DFT results

formula; space group; case; method; remark; result; experiment
tetragonal AgCuSn4 intermetallic; P4/mmm; -; rMGGAC; -; density of states within about 0.2 eV of the Fermi energy 0.438 states/eV per atom; -
hexagonal hafnium gallium nitride (Hf2GaN); P63/mmc; -; GAM; -; density of states within about 0.2 eV of the Fermi energy 0.329 states/eV per atom; -
tetragonal LaPt5Al2 intermetallic; I4/mmm; -; HSE06 hybrid DFT; -; "density of states within about 0.2 eV of the Fermi energy 0.229 states/eV per atom; isotropic shear modulus μ (Hill approximation) 49.54 GPa; Hill-averaged Young's modulus 135.3 GPa; elastic tensor component C11 237.6 GPa; elastic tensor component C12 137.4 GPa; elastic tensor component C13 133.4 GPa"; -
tetragonal palladium aluminum silicide (PdAl4Si); P4/mmm; -; r2SCAN meta-GGA; -; "ρ_calc 3.859 g/cc; average nearest-neighbor distance 2.546 Å; unit-cell edge length a 4.231 Å; unit cell dimension c 5.826 Å; ⟨d⟩ from the Pd site to its 8 NNs 2.535 Å"; -
tetragonal magnesium manganese germanide (MgMnGe); P4/nmm; -; DFT (PBEsol); -; "density of states within about 0.4 eV of the Fermi energy 0.550 states/eV per atom; degree of spin polarisation around EF -11.72 %; maximum zone-centre vibrational frequency of the computational cell 299.4 cm⁻¹; max. atomic spin moment ms 2.073 Bohr magnetons"; ordered moment 2.9 μB (powder, for Mn, 2 K, neutron diffraction)
PdCuBiO; P4/nmm; -; MACE-MPA-0 (machine-learned potential); -; E_f -0.38 eV per atom; -
Sn2MoS2Se4; P-3m1; -; r2SCAN+SOC; -; magnetic moment per atom 0.22 Bohr magnetons per atom; -
monoclinic Sr2SnO2Se2; C2/m; -; r2SCAN meta-GGA; -; "average high-frequency dielectric constant 5.263; n∞ (orientational average) 2.294"; -
monoclinic GaAlSSe2; Cc; under biaxial strain of -1.5% in the (001) plane; HSE06 hybrid DFT; -; computed energy band gap 3.27 eV; -
rhombohedral Ba2Ni2In intermetallic; R-3m; under 4 GPa; HSE06 hybrid DFT; -; computed energy band gap 0.00 eV; -
rhombohedral HgInPTe; R3m; -; DFT-LDA; -; density of states within about 0.2 eV of the Fermi energy 0.041 states/eV per atom; -
CuCd2GaS4; I-4; -; DFT (PBEsol); without LO-TO splitting; highest-frequency Γ mode without LO–TO splitting 343 cm⁻¹; -
orthorhombic InAlPSb; Pmm2; under biaxial strain of -3% in the (001) plane; PBEsol on HSE06 bands+SOC; -; "direction-averaged μe at room temperature 832.6 cm² V⁻¹ s⁻¹; directionally averaged electron mobility in the plane of the applied strain at room temperature 754.7 cm² V⁻¹ s⁻¹; out-of-plane electron mobility at room temperature under in-plane strain 988.4 cm² V⁻¹ s⁻¹; isotropically averaged hole mobility (T = 300 K) 392.1 cm² V⁻¹ s⁻¹; average hole mobility in the strained plane at room temperature 460.1 cm² V⁻¹ s⁻¹; hole mobility perpendicular to the strained plane at room temperature 256.0 cm² V⁻¹ s⁻¹"; -
monoclinic lutetium tantalum sulfide (LuTaS4); C2/c; under uniaxial strain of +1.5% in the [001] direction, other dimensions fixed; PET-MAD-S 1.6 (machine-learned potential); without LO-TO splitting; highest-frequency Γ mode without LO–TO splitting 434 cm⁻¹; -
Ga2Se2Te; I41md; -3% biaxial strain in the (110) plane; HSE06 hybrid DFT; -; computed energy band gap 2.47 eV; -
Ti2Cu3Ag; P-6m2; -; HSE06 hybrid DFT; -; computed energy band gap 0.00 eV; -
SiSbH; P3m1; -; rev-vdW-DF2; -; computed direct band gap 1.832 eV; -
orthorhombic Ag2In intermetallic; Cmcm; +1.5% biaxial strain parallel to (001), zero out-of-plane strain; SevenNet-0 (machine-learned potential); without LO-TO splitting; highest-frequency Γ mode without LO–TO splitting 123 cm⁻¹; -
trigonal Y3ScC2Te2; P3m1; -; DFT-LDA; -; density of states within about 0.2 eV of the Fermi energy 0.197 states/eV per atom; -
GaAl4N2Sb3; I-4m2; -; r2SCAN meta-GGA; -; E_f -0.22 eV per atom; -
CoNi2Ga; P4/mmm; -3% uniaxial strain along [001]; PBEsol+SOC; -; computed energy band gap 0.00 eV; -
monoclinic In2Al4AsPSb4; Cm; -; LAK; doubtful: the gap is so narrow that the bands may be inverted; effective mass of electrons 0.15 mₑ; -
Sr3CaSe8; P2; +2.4% uniaxial strain along [001]; PET-MAD-S 1.6+D3(BJ) (machine-learned potential); without LO-TO splitting; highest-frequency Γ mode without LO–TO splitting 255 cm⁻¹; -
tetragonal copper chromium sulfide (Cu2CrS4); I-42m; -; r2SCAN+rVV10; -; E_f -0.50 eV per atom; -